Calculated properties

## NiBSb2 (I4/mmm)
r2SCAN+rVV10 results
volume: 18.5 Å³/atom

## trigonal Li2Fe2Ru2O9 (P3c1)
r2SCAN results
volume: 9.8 Å³/atom

## monoclinic Ir2MoO7 (P2_1/c)
r2SCAN+rVV10 results
volume: 11.1 Å³/atom

## BiP2O6F (P-1)
r2SCAN+rVV10 results
volume: 13.8 Å³/atom

## monoclinic CuNiO2 (C2/m)
HSE06 results
volume: 9.6 Å³/atom

## cubic Hf6Ti20FeC27 (Fm-3m)
r2SCAN results
volume: 10.6 Å³/atom

## orthorhombic TaVGe2 (Cmcm)
r2SCAN results
volume: 15.8 Å³/atom

## Cd3SnP2S2 (P4/mmm)
r2SCAN+rVV10 results
volume: 20.4 Å³/atom

## monoclinic Ga3Se4 (P2/c)
r2SCAN+rVV10 results
volume: 25.4 Å³/atom

## Cu2HfO4 (P-1)
r2SCAN results
volume: 10.9 Å³/atom

## monoclinic Na2CrCl4 (P2_1/c)
r2SCAN+U results
volume: 22.5 Å³/atom
observed: volume 22.69 Å³/atom (diffraction)

## Mn2Pd2ZnAl (P4/mmm)
r2SCAN results
volume: 14.6 Å³/atom

## CdMoTe2 (Cm)
r2SCAN+rVV10 results
volume: 30.3 Å³/atom

## triclinic Ag2SiO5 (P-1)
r2SCAN results
volume: 14.5 Å³/atom

## monoclinic LiCuZnCrO4 (P2/m)
r2SCAN+U results
volume: 9.4 Å³/atom

## hexagonal BaSn2Sb2 (P6_3/mmc)
r2SCAN+rVV10 results
volume: 33.9 Å³/atom

## WFe2CoP2 (Pmn21)
r2SCAN results
volume: 11.7 Å³/atom

## trigonal InIrO (P-3)
r2SCAN results
volume: 14.7 Å³/atom

## La3Zn3Si2 (Cmcm)
r2SCAN results
volume: 24.1 Å³/atom

## orthorhombic SiNBr (Pca2_1)
rev-vdW-DF2 results
volume: 19.1 Å³/atom

## monoclinic Ti5C2S (P2_1/c)
r2SCAN results
volume: 13.1 Å³/atom

## rhombohedral MgZrSe3 (R3c)
r2SCAN+rVV10 results
volume: 24.0 Å³/atom

## trigonal ZnPtCrO3 (P3m1)
r2SCAN+U results
volume: 11.4 Å³/atom

## triclinic Nb2O2BrF5 (P-1)
rev-vdW-DF2 results
volume: 18.1 Å³/atom

## rhombohedral La6BiO12 (R-3)
r2SCAN results
volume: 16.6 Å³/atom

## AlSbO3S (P-1)
r2SCAN+rVV10 results
volume: 16.8 Å³/atom

## hexagonal Co2GaAs (P-6m2)
r2SCAN results
volume: 13.4 Å³/atom

## rhombohedral MgInN (R-3m)
r2SCAN results
volume: 16.8 Å³/atom

## tetragonal Cr6B (P4/mmm)
r2SCAN results
volume: 12.2 Å³/atom

## trigonal CoSbF6 (P3)
r2SCAN+U+rVV10 results
volume: 13.3 Å³/atom

## orthorhombic Bi2PtO6 (Pna2_1)
r2SCAN+rVV10 results
volume: 13.3 Å³/atom

## monoclinic Ag2AlO(BO3) (P2_1)
r2SCAN results
volume: 13.4 Å³/atom